When Rb₄Pd₃Ni₃S₈ (space group C2) (+2% (001) biaxial strain) is calculated with r2SCAN+rVV10, the V/N is 23.5 Å^3/atom.
When a sheet of Ga3TeSeS is calculated with r2SCAN, the ionisation energy is 5.88 eV.
When BaCaRu₂O₆ (space group P4/mmm) is calculated with PBE, the V/N is 12.6 Å^3/atom.
When In₃PSb₂ (space group Imm2) is calculated with PET-OMat-S (machine-learned potential), the compression modulus is 43 GPa.
We ran PET-OMAD-S (machine-learned potential) on a 2D sheet of MoReS₄ (+2% in-plane biaxial strain) (remark: without LO-TO splitting) and found that its highest optical phonon frequency at Γ is 404 cm-1.
When tin carbide (SnC) (space group P6₃mc) is calculated with LDA, the harmonic mean of the directional hole effective masses is 0.201 m_0.
We ran rev-vdW-DF2 on Sn₂OH₂ (space group C2/m) and found that its V/N is 16.9 Å^3/atom.
When bismuth selenobromide (BiSeBr) (space group Pnma) (+0.8% uniaxial strain parallel to [100]) is calculated with HSE06@PBE, the computed lowest direct band-gap energy E_dir is 2.305 eV. Measurements on BiSeBr (Pnma) find a smallest direct gap of 1.54 eV (film, room-temperature photoluminescence peak).
When Sr₂HfZrO₆ (space group P4/mmm) is calculated with LDA, the V/N is 13.6 Å^3/atom.
When SrCu₂N₂ (space group P2/m) (-0.75% (010) biaxial strain) is calculated with SevenNet-0 (machine-learned potential), the V/N is 14.1 Å^3/atom.
When TiMoSi₄ (space group Amm2) (-2.4% (100) biaxial strain) is calculated with PBEsol, the D(E) averaged from about 0.2 eV below to about 0.2 eV above EF is 0.631 states/eV per atom, the energy relative to the unstrained structure is 2.003 meV/atom and the avg. in-plane stress (+ = tension) is -0.174 GPa.
We ran PBEsol on TaSi3C3Sn (space group P3m1) and found that its V/N is 13.7 Å^3/atom.
We ran LDA on Ba₃Ca₃InBiO₂ (space group P4̄m2) and found that its heat of formation is -1.63 eV per atom.
We ran PBEsol on hexagonal close-packed technetium (at 10 GPa) and found that its V/N is 13.6 Å^3/atom. When Tc (P63/mmc) at ambient pressure is measured, the volume is 14.30 Å³/atom (diffraction).
When wurtzite AlAs (space group P63mc) is calculated with PBE, the V/N is 23.5 Å^3/atom. In the lab, AlAs (F-43m) shows a volume of 22.67 Å³/atom (diffraction).
We ran HSE06@PBE on a sheet of GeSe and found that its EA is 3.15 eV.